Simulation summary

CsCl-type LiHg (space group Pm-3m, No. 221) | DFT (PBEsol) | atomic volume: 17.3 Å3/atom [observed: volume = 17.76 Å³/atom (diffraction)]
SrGe2 (space group P6/mmm, No. 191) | r2SCAN meta-GGA | atomic volume: 25.6 Å3/atom [observed: SrGe2 (P-3m1): volume = 25.11 Å³/atom (diffraction)]
ZrNb2CN2 (space group I4/mmm) | PET-MAD-S 1.6 (machine-learned potential) | atomic volume: 11.5 Å3/atom
CuAu-I Ga0.5Al0.5As | DFT (PBEsol) | atomic volume: 22.8 Å3/atom
cubic CeO2, +2.25% equibiaxial strain in (001) | DFT (PBEsol) | atomic volume: 13.5 Å3/atom [observed: unstrained CeO2 (Fm-3m): volume = 13.18 Å³/atom (298 K, diffraction)]
A15 Nb3Ir | DFT-LDA | atomic volume: 16.4 Å3/atom [observed: volume = 16.89 Å³/atom (diffraction)]
zincblende BP, -4.5% equibiaxial strain in (111) | PBEsol+D3(BJ) | atomic volume: 10.4 Å3/atom [observed: unstrained BP (F-43m): volume = 11.68 Å³/atom (diffraction)]
L12 YIn3, at 6 GPa | r2SCAN meta-GGA | atomic volume: 22.7 Å3/atom [observed: YIn3 (Pm-3m) at ambient pressure: volume = 24.33 Å³/atom (diffraction)]